Calculated properties

At the DFT-HSE06 level, cubic NbNiSn (110) (space group F-43m) (6.3 Å film) shows an electron work function of 4.6 eV. At the DFT-r2SCAN level, the (311) surface of Au3Cu (space group Pm-3m) (7.2 Å film) shows a calculated band-gap energy of 0.0 eV. Measurements on bulk Au3Cu (ordered L1_2, Pm-3m) find a band gap of 0 eV (metallic, no gap). According to DFT-PBEsol, N substituting for O (site 1 of 5) in NaBaScSi2O7 (space group P21/m) (1 in 14) has a total magnetization of the cell of 1 μ_B and a largest on-site spin moment of 0.518 μ_B. According to rev-vdW-DF2, Pt2Sn3 (space group P63/mmc) has an electronic DOS in a window of about ±0.4 eV centered on the Fermi energy of 0.334 states/eV per atom. At the RS-DDH level, trigonal MoZnInF₆ (space group P312) shows a calculated largest energy gap near the Fermi level of 5.293 eV, a calculated energy of the lowest unoccupied state relative to the highest occupied state of 5.293 eV and a largest on-site spin moment of 2.014 μ_B. According to DFT-r2SCAN, a neutral W vacancy (next to 1 Ge and 9 Si) in VW4Ge2Si8 (space group Fmm2) (45-atom cell) has an average outward movement of the atoms coordinating the defect site of -0.048 Å and a largest displacement of a host atom of 0.155 Å. At the DFT-HSE06 level, N substituting for O (next to 1 Fe and 1 Ti) in rhombohedral SrBiFeTiO₆ (space group R3) (1 in 24) (remark: not the ground state) shows a calculated largest energy gap near the Fermi level of 1.464 eV, a calculated energy of the lowest unoccupied state relative to the highest occupied state of 1.464 eV, a total magnetization of the cell of 19 μ_B and a largest on-site spin moment of 4.136 μ_B. According to r2SCAN+D4, the (110) surface of InGaNAs (space group Pmc21) (9.9 Å film) has a surface energy γ of 0.8 J m⁻². At the DFT-r2SCAN level, a neutral Al vacancy in Ba2AlTe4 (space group P21/m) (28-atom cell, from the pure elements) (remark: doubtful) shows a formation enthalpy of 3.8 eV. At the DFT-PBEsol level, monoclinic Pb₅STe₄ (space group C2/m) shows a lowest zone-center optical phonon frequency (negative if imaginary) of 32.60 cm-1. At the MS0 level, a neutral missing Mo atom (site 2 of 2) in trigonal TiMo₂Se₂Te₄ (space group P3m1) (36-atom cell) (remark: doubtful: the moment doesn't fit the electron count, so bands are partly filled on this k-mesh) shows a total magnetization of the cell of 0.569 μ_B and a largest on-site spin moment of 0.085 μ_B. At the vdW-DF3-opt2 level, Ti substituting for Ta in Ta2Ir2Au (space group P4/mbm) (25% Ti) shows an electronic DOS in a window of about ±0.4 eV centered on the Fermi energy of 0.620 states/eV per atom. At the DFT-PBEsol level, Ti (space group R-3m) shows a volume of 17 A^3/atom. In the lab, Ti (P63/mmc) shows a volume of 17.66 Å³/atom (diffraction). At the DFT (LDA) level, Al substituting for Ge (10-fold site) in monoclinic HfTi₃Ge₂Si₆ (space group C2) (1 in 6) (remark: doubtful: it includes the strain energy of another functional's geometry) shows a substitution energy of 0.2 eV. According to DFT-HSE06, tetragonal RuRh₄ (space group I4/m) has a calculated band-gap energy of 0.0 eV. According to DFT-PBEsol, trigonal MgTlO₆I (space group P312) has a calculated largest energy gap near the Fermi level of 0.315 eV and a calculated energy of the lowest unoccupied state relative to the highest occupied state of 0.315 eV.